Computed values

Crystal; Space group; System; Theory; Remark; Result; measured
Pt2BiSbAs2; P21, monoclinic; -; r²SCAN; -; V/N 21.1 Å³ per atom; -
Cu2SiTe3; Cc, monoclinic; I_Te defect (site 3 of 3), 1 in every 18 substituted; r²SCAN; -; "a-axis length 7.281 Å; lattice constant b 12.59 Å; c lattice constant 7.252 Å; mean distance between the dopant and its 4 nearest neighbours 2.714 Å; ΔV/V (per-atom volumes) 1.096 %"; -
Ga5AlAs4Sb2; P3m1; Si substituting for Sb (next to 4 Ga), 1 in 8; r²SCAN; -; "a-axis length 4.080 Å; c lattice constant 20.33 Å; mean distance between the dopant and its 4 nearest neighbours 2.389 Å; ΔV/V (per-atom volumes) -1.437 %"; -
ordered Cs0.75K0.25Au; Im-3m, cubic; -; PBEsol; doubtful: the gap is so narrow that the bands may be inverted; effective mass of electrons 0.26 m₀; -
CuAgIn2Sn2Se8; Imm2, orthorhombic; -; optB88-vdW; doubtful: it includes the strain energy of another functional's geometry; mixing energy relative to CuInSnSe4 and AgInSnSe4 in the Imma structure 5.733 meV atom⁻¹; -
LiCdHgGaTe4; I-4, tetragonal; -; PBEsol+D3(BJ); -; formation enthalpy -0.33 eV/atom; -
Sr3Au2Sn(101); P4/mmm, tetragonal; 10.8 Å slab; HSE06; doubtful: it includes the strain energy of another functional's geometry; γ_surf 0.70 J/m2; -
Cd3InAlO6; R3m, rhombohedral; -; HSE06; -; "computed maximum gap around the Fermi energy 1.472 eV; computed energy of the lowest unoccupied state relative to the highest occupied state 1.472 eV"; -
Al2B2P3Sb(11-20); R3m, rhombohedral; 7.3 Å slab; HSE06; -; E_vac − E_VBM 5.47 eV; -
ordered CoGa0.5Al0.5(110); Fm-3m, cubic; 6.0 Å slab; HSE06; doubtful: it includes the strain energy of another functional's geometry; γ_surf 2.20 J/m2; -
Mg3Ga2Al(010); Ibam, orthorhombic; 14.2 Å slab; r2SCAN+SOC; doubtful; DOS near E_F (about ±0.2 eV) 0.291 states/eV per atom; -
La2Pd2SiAs; P-6m2, hexagonal; -; PET-OMAD-S (machine-learned potential); -; formation enthalpy -1.11 eV/atom; -
AlB3N4(11-20); R3m, rhombohedral; 4.0 Å slab; r²SCAN; -; computed minimum direct energy gap 1.448 eV; -
wurtzstannite Cu2MnGeS4; -; -; r²SCAN; -; "a-axis length 7.570 Å; lattice constant b 6.465 Å; c lattice constant 6.217 Å"; a = 7.616, b = 6.513, c = 6.23 Å (polycrystal, on the paper's own axes)
NaAsS2(001); C2/c, monoclinic; 8.2 Å slab; HSE06; -; electron affinity χ 3.56 eV; -
Pb3CdSSe3; Cm, monoclinic; -; PBEsol; -; formation enthalpy -0.52 eV/atom; -